DFT results

crystal, space group, case, experiment, theory, remark, result
magnesium germanium nitride (MgGeN2), R3m, -1% biaxial strain parallel to (0001), "MgGeN2 (Pna21): band gap = 4.28 eV (film, optical transmittance)", GW (G0W0 from PBE), -, calculated lowest direct bandgap 1.229 eV
SnRu2SrO6, Fm-3m, -, -, DFT-PBEsol, -, atomic volume 12.0 Å3/atom
LaTi2S4I, P4/mmm, -, -, PBEsol+SOC, -, calculated energy band gap 0.00 eV
L12 Au3Pt, -, -, -, EAM (force field), -, atomic volume 17.2 Å3/atom
SbB2As3, Cmc21, at 16 GPa, -, DFT-PBE, -, "near-Fermi-level density of states (DOS, window half-width ≈ 0.4 eV) 0.183 states/eV per atom"
Sn2PbBaO6, P4/mmm, -, -, mBJ, doubtful, orientationally averaged effective hole mass (harmonic average) 1.545 m₀
B2 CuSc, Pm-3m, -, volume = 17.26 Å³/atom (diffraction), revPBE, -, atomic volume 17.7 Å3/atom
FeNi, R-3m, +1.6% biaxial strain parallel to (0001), -, DFT-PBE, doubtful, strain energy per atom 5.795 meV per atom
SnSiO4, Cc, -1.5% uniaxial deformation along [100], -, DFT (r2SCAN), -, conduction-band effective mass 0.75 m₀
PtNa2O2, Immm, "+1.5% [001] uniaxial strain, lateral dimensions fixed", -, DFT-PBEsol, -, calculated lowest direct bandgap 1.881 eV
ScAgO2, I41/amd, -, -, DFT-PBEsol, doubtful: the gap is so narrow that the bands may be inverted, conduction-band effective mass 0.35 m₀
manganese telluride (MnTe), Fm-3m, -, -, DFT-PBE, not the ground state, magnetic moment per atom 2.10 μB/atom
GaAlN2, P3m1, +1% biaxial strain in the (0001) plane, -, DFT-PBE, -, atomic volume 11.4 Å3/atom
WRe, Cmmm, -, -, DFT (r2SCAN), -, "near-Fermi-level density of states (DOS, window half-width ≈ 0.2 eV) 0.749 states/eV per atom; average vF 7.429 10⁵ m/s"
VNbTiN3, Imm2, -, -, DFT-PBE, -, atomic volume 9.8 Å3/atom
Ag3Ni3CrO8, R-3m, -, -, PBE+U, -, cell length a 5.950 Å; length of lattice vector c 18.52 Å